Computed values

According to DD-r²SCANH, AlNaSe2 (I4/mcm) has a calculated minimum direct band gap of 4.307 eV.
At the BLYP+D3(BJ) level, C5H5ClIN (P2_1/m) (uniaxial ε_[001] = -2.25%, ε_⊥ = 0) shows a calculated minimum direct band gap of 1.911 eV.
At the HSE06 hybrid DFT level, ordered Hg0.5Zn0.5Se0.5Te0.5 (Pmn2_1) (-1% uniaxial deformation along [100]) (remark: doubtful) shows a calculated minimum direct band gap of 0.501 eV.
According to HSE06 hybrid DFT, CdGePAs (I212121) has a calculated minimum direct band gap of 1.071 eV.
According to sX-LDA, C18H14O2S2 (P-1) has a calculated minimum direct band gap of 1.361 eV.
According to HSE06 hybrid DFT, GeO3Si (P2/c) has a calculated minimum direct band gap of 4.522 eV and a m_h* (harmonic average over directions) of 3.488 mₑ.
At the WC level, AgBaNaS4Sn (I-4) shows a calculated minimum direct band gap of 1.470 eV.
At the ωB97X level, AsSe (P2_1/c) (4 GPa) shows a calculated minimum direct band gap of 6.193 eV.
At the HLE17 level, S4Se2Ti3 (P3m1) shows a calculated minimum direct band gap of 0.657 eV.
According to r²SCAN0, ordered Rb0.5K0.5Cu2Cl2I (Pm) (+1.5% isotropic strain within the (100) plane) has a calculated minimum direct band gap of 4.399 eV.
According to GW (G0W0@r²SCAN), ordered Ga0.5Al0.5As (P3m1) (using the GaAlP2 cell parameters) has a calculated minimum direct band gap of 2.209 eV.
At the HSE06 hybrid DFT level, FrRb2Te4V (I-42m) shows a calculated minimum direct band gap of 1.567 eV and a m_h* (harmonic average over directions) of 0.891 mₑ.
According to SOGGA11, C4H5NO4S (P-1) has a calculated minimum direct band gap of 3.781 eV.
At the HSE06 hybrid DFT level, InMg2N4Sb (Pmn2_1) shows a calculated minimum direct band gap of 2.291 eV.
Experiment gives Zr0.2Ti0.8O2 (I41/amd) a band gap of 3.29 eV (nanostructure, UV/vis spectroscopy). At the HISS level, ordered Zr0.2Ti0.8O2 (P-3m1) shows a calculated minimum direct band gap of 4.893 eV.
At the DFT-LDA level, ordered Cd0.375Hg0.125Zn0.5Se (R3m) (6 GPa) shows a calculated minimum direct band gap of 0.266 eV.
According to r2SCAN meta-GGA, InGa6As6Sb (R3m) (at 8 GPa) has a calculated minimum direct band gap of 0.469 eV.
At the HSE06+D3 level, C5H10N2Te2 (C2/c) shows a calculated minimum direct band gap of 2.347 eV.
At the HSE06 hybrid DFT level, KCuC2 (P4/mmm) shows a calculated minimum direct band gap of 3.175 eV and a 50th-percentile optical transition energy of 7.023 eV.
According to DFT-LDA, C16H10HgN4S4 (C2) (3 GPa) has a calculated minimum direct band gap of 2.111 eV.
According to HSE12s, C6H18F2N2Pd (C2/m) has a calculated minimum direct band gap of 4.929 eV.
According to B1WC, AsCaP2 (P-1) has a calculated minimum direct band gap of 1.614 eV.
At the r²SCAN0 level, As4Cu2Mg2Sr3 (P-3m1) shows a calculated minimum direct band gap of 2.165 eV.
At the HSEsol level, Hg3SSe5Zn3 (P3m1) shows a calculated minimum direct band gap of 0.444 eV.